Simulation summary

compound  symmetry  case  experiment  functional  result
Ga2Al2S2Te3Se  P1  -  -  DFT (PBEsol)  static εr 11
MnHgCl2  C2/m  -  -  DFT (PBEsol)  bulk modulus B0 12 GPa
Ag4SnSb  C2/m  -  -  DFT (PBEsol)  volume per atom 20 Å^3/atom
Lu2PbI2  R-3m  -2.25% biaxial strain in the (0001) plane, other dimensions held  -  rVV10  lowest zone-center optical phonon frequency (negative if imaginary) 56.56 cm-1
Ga8TeSe7  P3m1  -0.75% uniaxial strain along [11-20]  -  PET-MAD-S 1.6+D3(BJ) (machine-learned potential)  lowest zone-center optical phonon frequency (negative if imaginary) 11.96 cm-1
WIr2Ni  I4/mmm  -  -  SevenNet-0 (machine-learned potential)  bulk modulus B0 286 GPa
MgCd5S6  Cm  -3.6% biaxial strain in the (010) plane  -  r2SCAN meta-GGA  a-axis lattice constant 6.895 Å; cell parameter along the b axis 12.87 Å; c-axis length 6.895 Å; density ρ 4.482 g/cc; mean nearest-neighbour (NN) spacing 2.477 Å; shortest Cd nearest-neighbour distance 2.512 Å
Mg3SSe2  Immm  biaxially strained by -2% in the (001) plane  -  r2SCAN meta-GGA  volume per atom 19 Å^3/atom
Ba3Lu4O9  R32  -  Ba3Lu4O9 (R3): band gap 5.64 eV (powder, diffuse reflectance)  DFT (PBEsol)  calculated smallest direct gap 3.148 eV
ScSe  P63mc  -  -  r2SCAN meta-GGA  resistivity–mean free path product in the basal plane 16.71 10⁻¹⁶ Ω m²; E − E(P63/mmc) 457.2 meV per atom
YTlSe2  P63/mmc  -1% biaxial strain in the (0001) plane  -  WC  calculated smallest direct gap 2.100 eV
TiNb2AlC2  P3m1  -  -  TM  density of states within about 0.4 eV of the Fermi energy 0.347 states/eV per atom